{"compound": "Li2TiWO6", "space_group": "R3", "system": "+2.4% uniaxial strain along [0001], other dimensions held", "method": "RPBE", "calculated E_gap [eV]": 2.95}
{"compound": "Ba2SnTiO6", "space_group": "P4/mmm", "system": "+1.6% biaxial strain in the (001) plane", "method": "DFT-PBE", "energy relative to the unstrained structure [meV/atom]": 5.916, "mean in-plane stress σ∥ (positive = tensile) [GPa]": 4.309}
{"compound": "TaW", "space_group": "Cmmm", "system": "+1% uniaxial strain along [010]", "method": "SevenNet-0 (machine-learned potential)", "volume per atom [A^3/atom]": 17.1}
{"compound": "V7TlO12", "space_group": "C2/m", "method": "DFT-r2SCAN", "largest on-site spin moment [μ_B]": 1.960}
{"compound": "Hf2VTiSi4", "space_group": "Pm", "method": "DFT-PBEsol", "formation energy [eV per atom]": -0.72}
{"compound": "Nb3Pb", "space_group": "Pm-3m", "method": "PET-OMAD-S (machine-learned potential)", "remark": "doubtful: the cell is unstable against strain in DFT", "elastic tensor component C11 [GPa]": 148.1, "elastic tensor component C12 [GPa]": 154.6, "elastic tensor component C44 [GPa]": 86.99}
{"compound": "Sr3Nb2S7", "space_group": "C2/m", "system": "at 1 GPa", "method": "DFT-r2SCAN", "volume per atom [A^3/atom]": 23.4}
{"compound": "ZB InAs", "system": "+3% biaxial strain in the (110) plane", "expt.": "unstrained InAs (F-43m): volume = 27.79 Å³/atom (diffraction)", "method": "r2SCAN+D4", "volume per atom [A^3/atom]": 29.4}
{"compound": "B3AlP2Sb2", "space_group": "Amm2", "method": "HSE03", "calculated E_gap [eV]": 0.00}
{"compound": "ordered Hf0.5Zr0.5O2", "space_group": "P-4m2", "method": "DFT-PBE", "formation energy [eV per atom]": -3.44}
{"compound": "Hf2Cr3CN4", "space_group": "R-3m", "method": "DFT-PBEsol", "magnetic moment [μ_B/atom]": 0.71}
{"compound": "MnFeC2O6", "space_group": "R-3", "method": "PET-OMat-S (machine-learned potential)", "VRH shear modulus G [GPa]": 47.21, "E_Hill [GPa]": 122.5, "elastic tensor component C11 [GPa]": 201.6, "elastic tensor component C12 [GPa]": 77.85, "elastic tensor component C13 [GPa]": 61.23, "elastic tensor component C33 [GPa]": 128.9}
{"compound": "ordered Sn0.5Ge2.5C", "space_group": "P3m1", "method": "PET-OMat-S (machine-learned potential)", "remark": "doubtful: it includes the strain energy of another functional's geometry", "formation energy [eV per atom]": 0.53}
{"compound": "Al3As2Sb", "space_group": "P3m1", "method": "DFT-PBEsol", "volume per atom [A^3/atom]": 25.2}
{"compound": "W2SiGe", "space_group": "Pmmm", "method": "PBE+SOC", "D(E) averaged from about 0.2 eV below to about 0.2 eV above EF [states/eV per atom]": 0.671, "mean Fermi speed [10⁵ m/s]": 6.021}
{"compound": "InI3", "space_group": "P21/c", "system": "-1.5% biaxial strain in the (001) plane", "method": "rev-vdW-DF2", "energy relative to the unstrained structure [meV/atom]": 0.847, "mean in-plane stress σ∥ (positive = tensile) [GPa]": -0.213}